Computed values

When RbRhTe2 (R3m) is calculated with PET-MAD-S 1.6+D3(BJ) (machine-learned potential), the volume is 28.6 Å³ per atom.
We ran DFT-HSE06 on Mn2Fe3 (Fmmm) (under an applied pressure of 6 GPa) (remark: doubtful: it relaxed to a cell whose proportions differ from the given one's by over 8%) and found that its net magnetic moment μ is 3.39 μB per atom.
When Pd7Co (Fm-3m) is calculated with DFT-PBEsol, the stiffness matrix element C44 is 101.1 GPa, the largest atomic spin magnetic moment is 2.194 μ_B, the Poisson's ratio νH in the Hill approximation is 0.343, the longitudinal sound velocity vl (polycrystalline) is 5.048 km s⁻¹, the polycrystalline shear wave velocity is 2.469 km s⁻¹ and the Debye temperature from elastic constants is 341.0 K.
We ran evGW0@r2SCAN on Ca2AuP (R3m) and found that its calculated electronic band gap is 0.88 eV.
When CuTlGeS4 (I-4) is calculated with PET-OMat-S (machine-learned potential), the heat of formation is -0.27 eV/atom.
We ran DFT-r2SCAN on LuO3 (Cmcm) (-1% biaxial strain in the (001) plane) and found that its largest Lu–ligand distance in the first coordination shell is 2.214 angstrom and its ε⊥ (normal to the (001) plane) is 0.818 %.
When Ba2LaRuO6 (R-3) (+2% axial strain in the [11-20] direction) is calculated with HISS (remark: not the ground state), the volume is 15.5 Å³ per atom. When unstrained Ba2LaRuO6 (P-1) is measured, the volume is 15.59 Å³/atom (diffraction).
When ZrMoN2 (Pmmn) is calculated with DFT-r2SCAN, the density of states N(E) averaged over approximately EF ± 0.2 eV is 0.517 states/eV per atom.
When La2CoSn (R3m) (-0.8% biaxial strain in the (11-20) plane) is calculated with DFT (LDA), the volume is 24.1 Å³ per atom.
We ran DFT-PBEsol on half-Heusler lithium zinc nitride (+0.5% axial strain in the [111] direction) and found that its softest optical mode frequency at q = 0 (negative if unstable) is 333.5 cm⁻¹, its directionally averaged lattice thermal conductivity κL at 300 K is 14.98 W/(m·K), its κL perpendicular to c at 300 K is 14.95 W/(m·K), its lattice thermal conductivity κL along c at 300 K is 15.03 W/(m·K) and its average lattice thermal conductivity of the isotopically pure crystal at 300 K is 17.64 W/(m·K).
We ran DFT-PBEsol on InGa4AlP6 (P3m1) and found that its directionally averaged hole effective mass (harmonic mean) is 0.294 m0, its Voigt–Reuss–Hill shear modulus is 46.77 GPa, its Young's modulus E in the Hill approximation is 117.7 GPa, its stiffness matrix element C11 is 150.5 GPa and its stiffness matrix element C12 is 49.01 GPa.
When SnSi6C (P3m1) is calculated with mBEEF, the heat of formation is 0.44 eV/atom.
When Ca3SrTaNbO9 (P3m1) is calculated with DFT-PBEsol, the calculated electronic band gap is 3.15 eV.
We ran HSE06+D3(BJ) on 1T-tantalum diselenide (+1.6% axial strain in the [11-20] direction) and found that its volume is 20.4 Å³ per atom. In experiments on unstrained TaSe2 (P63/mmc), the volume is 21.67 Å³/atom (diffraction).
We ran OFR2 on AgZn5 (P-62m) and found that its volume is 14.2 Å³ per atom.
When Li2Al (Cmcm) (on the lattice of Li2Ga) is calculated with OFR2, the density of states N(E) averaged over approximately EF ± 0.2 eV is 0.251 states/eV per atom.
We ran PET-OMAD-S (machine-learned potential) on Sc6AlN7 (Immm) and found that its Voigt–Reuss–Hill shear modulus is 160.4 GPa, its Young's modulus E in the Hill approximation is 379.9 GPa, its Poisson's ratio νH in the Hill approximation is 0.184, its longitudinal sound velocity vl (polycrystalline) is 9.761 km s⁻¹, its polycrystalline shear wave velocity is 6.071 km s⁻¹ and its Debye temperature from elastic constants is 902.4 K.
When cesium lead bromide (R-3c) is calculated with PBEsol+D3(BJ), the volume is 37.5 Å³ per atom. Experiment gives CsPbBr3 (Pnma) a volume of 39.66 Å³/atom (293 K, diffraction).
When L21 ZrPd2In is calculated with PBEsol+DMFT, the largest persistent d-electron local moment in the paramagnet is 0.025 μ_B, the largest instantaneous d-shell magnetic moment is 0.756 μ_B and the quasiparticle mass renormalisation is 1.014.
When B2 CoGa (Pm-3m) (+2.25% shear, axes [001] and [110]) is calculated with OFR2, the density of states N(E) averaged over approximately EF ± 0.2 eV is 0.676 states/eV per atom, the Fermi-surface average of vF is 2.596 10⁵ m/s, the elastic strain energy is 2.299 meV per atom and the shear stress σs is 2.875 GPa.
We ran r2SCAN+SOC on VMo7 (P4/mmm) and found that its volume is 15.3 Å³ per atom.
When SrCdZnSi2 (I-4m2) is calculated with HSE12s, the calculated electronic band gap is 0.00 eV.
We ran DFT-HSE06 on PbHg5Se2Te4 (Cm) (under an applied pressure of 2 GPa) and found that its calculated electronic band gap is 0.63 eV.
When Zr4Hf4SiGe3 (I4mm) (on the lattice of Zr4Ti4SiGe3) is calculated with DFT-PBEsol, the density of states N(E) averaged over approximately EF ± 0.4 eV is 0.593 states/eV per atom.